DFT results

Within PBEsol, TiZrPb2O6 (R3m, No. 160) is found to have a computed smallest direct gap of 2.708 eV. MgGeO2 (Pnma, No. 62) was studied in HSE06@PBE, where its computed smallest direct gap equals 1.982 eV. ordered Ge0.25Si0.75O2 (C2, No. 5) was studied in HSE06@PBE, where its computed smallest direct gap equals 6.739 eV. Within PBE0@PBE, PbCl2 (P-3m1, No. 164) is found to have a computed smallest direct gap of 4.765 eV. When PbCl2 (orthorhombic, Pnma) is measured, the band gap is 4.88 eV (298 K). Sn2GeSiO8 (I-4, No. 82) was studied in PBEsol, where its computed smallest direct gap equals 1.612 eV. alpha-Si3N4 (P31c, No. 159) ((0001) biaxial strain, ε = +2%) was studied in HSE06@PBE, where its computed smallest direct gap equals 5.749 eV. Experiment gives unstrained Si3N4 (P31c) an optical gap of 5.6 eV (powder, diffuse reflectance edge). Within HSE06@PBE, Zn6SSe3Te2 (P3m1, No. 156) (at p = 3 GPa) is found to have a computed smallest direct gap of 1.253 eV. Zr2GeSiO8 (I-4) (+3% biaxial strain in the (110) plane) was studied in HSE06@PBE, where its computed smallest direct gap equals 5.940 eV. Within LDA, a free-standing 2D crystal of Sn2GeSe6 (strained +6% along both in-plane axes) is found to have a computed smallest direct gap of 0.707 eV. HfZrBa2O6 (P4/mmm, No. 123) was studied in revTPSS, where its computed smallest direct gap equals 3.554 eV. Within rev-vdW-DF2, Hf3S4Se2 (P-3m1, No. 164) (applied [0001]–[1-100] shear of +1.5%) (remark: doubtful: the gap is so narrow that the bands may be crossed or inverted) is found to have a computed smallest direct gap of 0.936 eV. Within PBE0, ZrSi2O6 (C222, No. 21) is found to have a computed smallest direct gap of 7.721 eV. ordered Mg0.75Zn0.25O (Pm-3m, No. 221) was studied in PBEsol, where its computed smallest direct gap equals 3.357 eV. ordered Sn0.25Si0.75 (P3m1, No. 156) was studied in PBE0, where its computed smallest direct gap equals 1.225 eV. Ge4S2SeTe (Pm) was studied in GW (G0W0 from PBEsol), where its computed smallest direct gap equals 0.977 eV. SnHfPb2O6 (I4mm, No. 107) was studied in PBEsol, where its computed smallest direct gap equals 2.651 eV. Within B3LYP, ZrO2 (P42/nmc) is found to have a computed smallest direct gap of 6.066 eV. Experiment gives ZrO2 (tetragonal, P42/nmc) a smallest direct gap of 5.87 eV (film, nanostructure, 5 nm layers in Al2O3 nanolaminate, Al2O3 absorption subtracted, optical transmission and reflection). Within HSE06@PBE, ordered In0.5Ga0.5P (Pmn2_1, No. 31) is found to have a computed smallest direct gap of 1.543 eV. Experiment gives In0.5Ga0.5P (alloy, F-43m) a band gap of 1.92 eV (298 K, totally disordered alloy, near 1:1 Ga:In). Within RPBE, BaCaZr2O6 (P4/mmm) is found to have a computed smallest direct gap of 3.612 eV. Li2HCl (R-3m, No. 166) (ε_[1-100] = +3%, uniaxial) was studied in PBE, where its computed smallest direct gap equals 3.921 eV. SiSSe (P3m1, No. 156) was studied in PBE+D3(BJ), where its computed smallest direct gap equals 1.445 eV. K3LaBr6 (Fm-3m) was studied in PBE+D3(BJ), where its computed smallest direct gap equals 3.784 eV. Within mBJ, GeSi2N4 (Cc, No. 9) (ε_[100] = -0.8%, uniaxial) is found to have a computed smallest direct gap of 4.532 eV. ZrZnCu2S4 (I-42m, No. 121) was studied in LDA, where its computed smallest direct gap equals 1.069 eV.